Simulation summary

compound & symmetry & functional & result & observed \\
\hline
BaAsN & C2/m & r2SCAN+rVV10 & imaginary part of the interband dielectric function at 0.5 eV 4.2; imaginary part of the interband dielectric function at 0.75 eV 1.8; imaginary part of the interband dielectric function at 1 eV 1.4; imaginary part of the interband dielectric function at 1.25 eV 4.5; imaginary part of the interband dielectric function at 1.5 eV 9.0; imaginary part of the interband dielectric function at 2 eV 3.1 & - \\
Na3PaSn2Se6 & C2/m & r2SCAN+rVV10 & electron density-of-states effective mass 21 m0; electron effective density of states (Nc) at 300 K 2.4e+21 per cm³; CB1–CB2 separation 0.08 eV; m_h 0.72 m0; m*_DOS,h 2.6 m0; effective density of states for holes at T = 300 K 1e+20 per cm³ & - \\
CsEuBrCl2 & P4/mbm & r2SCAN+rVV10 & effective hole mass parallel to the ab plane 12 m0; c-axis hole mass m_h,c 50 m0 & - \\
NaSbTeO6 & P-31c & r2SCAN meta-GGA & shortest Te–O distance 1.94 Å; shortest Sb–O distance 2.00 Å; shortest Na–O distance 2.45 Å & - \\
Mn2Pd8Sb & C2/m & r2SCAN meta-GGA & total magnetic moment per atom 0.00 Bohr magnetons per atom & - \\
C14H12CaN2O10 & P-1 & r2SCAN+rVV10 & calculated smallest valence-to-conduction band separation at the same k-point 2.69 eV & - \\
NaBi3O4Cl2 & Amm2 & r2SCAN with spin–orbit coupling & r2SCAN-calculated gap including spin-orbit effects 2.55 eV & NaBi3O4Cl2 (alloy, I4/mmm): band gap 3.04 eV (UV-vis diffuse reflectance) \\
Tl3Y2CrS6 & C2/m & r2SCAN meta-GGA & electron density-of-states effective mass 2.4 m0; electron effective density of states (Nc) at 300 K 9.5e+19 per cm³; separation between the lowest conduction band and the next one of the same spin 0.12 eV; m_h 0.41 m0; m*_DOS,h 0.47 m0; effective density of states for holes at T = 300 K 8.2e+18 per cm³ & - \\